Simulation summary

compound & space group & system & measured & theory & remark & result \\
\hline
Li2PtSb & F-43m & - & - & r2SCAN-L & - & atomic volume 15.9 Å³ per atom \\
SnO2 & Ama2 & - & SnO2 (P42/mnm): band gap = 3.6 eV (300 K, optical) & Hartree-Fock & - & computed E_g (direct) 12.18 eV \\
Ba2As2O7 & Imma & - & - & HSE06 & - & frequency of the lowest Γ-point optical mode (negative values denote imaginary frequencies) -157.6 cm⁻¹ \\
Na3SeO4H & P-43m & - & - & r2SCAN+D4 & doubtful & directionally averaged hole effective mass (harmonic mean) 2.073 m0 \\
CdZn3Te4 & P-4m2 & -0.8% biaxial strain in the (001) plane & - & PBEsol & without LO-TO splitting & maximum zone-center phonon frequency (no LO-TO splitting) 195 cm⁻¹ \\
SrAuH3 & R3m & on the lattice of BaAuH3 & - & HSE06 & - & nearest-neighbor distance averaged over all atoms 1.912 Å; mean Sr-site bond distance (CN = 9) 2.894 Å \\
V2In & I4/mmm & - & - & HSE06 & without LO-TO splitting & maximum zone-center phonon frequency (no LO-TO splitting) 323 cm⁻¹ \\
Te2As2S & R-3m & - & - & rVV10 & without LO-TO splitting & maximum zone-center phonon frequency (no LO-TO splitting) 213 cm⁻¹ \\
Au & Fm-3m & +3% biaxial strain in the (111) plane & - & EAM (force field) & - & total energy per atom referenced to zero strain 15.13 meV/atom; avg. in-plane stress (+ = tension) 4.375 GPa \\
anticotunnite Li2O & - & +2.4% biaxial strain in the (001) plane & unstrained Li2O (Fm-3m): volume = 8.26 Å³/atom (diffraction) & vdW-DF2 & - & atomic volume 8.6 Å³ per atom \\
In2GaAlSb4 & Cm & - & - & MVS & doubtful & electron effective mass m* 0.19 m0 \\
Mg3HgTe4 & P-43m & -1.5% uniaxial strain along [001] & - & r2SCAN+D3(BJ) & - & total energy per atom referenced to zero strain 0.490 meV/atom; uniaxial stress (+ tensile, − compressive) -0.318 GPa \\